CsBaCr3F12 (C2/c): theory against experiment

Volume. Calculations give 15.46 Å³/atom with r2SCAN+U. In the lab it is 15.51 Å³/atom (diffraction).